DFT results

Calculations on CsSrBi (space group #129) (at p = 2 GPa) with HLE16 (remark: doubtful) yield a hole conductivity effective mass (directional harmonic mean) of 1.218 mₑ.

In the lab, LaGaO3 (R-3c) at ambient pressure shows a volume of 11.91 Å³/atom (diffraction). With PBEsol, we obtain for rhombohedral lanthanum gallium oxide (at p = 4.5 GPa) a cell volume per atom of 11.4 A^3/atom.